First-principles data

Crystal & Symmetry & System & experimental value & Method & V/N [Å³ per atom] \\
\hline
BiBaO₂Cl & No. 107 & - & - & PET-OMat-S (machine-learned potential) & 23.3 \\
cubic HgTe & No. 216 & (001)-plane biaxial strain: -2.4% & unstrained HgTe (F-43m): volume 33.85 Å³/atom (diffraction) & SOGGA & 33.6 \\
GaAl₃PAs₂Sb & No. 1 & - & - & r2SCAN & 23.7 \\
MnBaSO & No. 11 & - & - & r2SCAN & 20.2 \\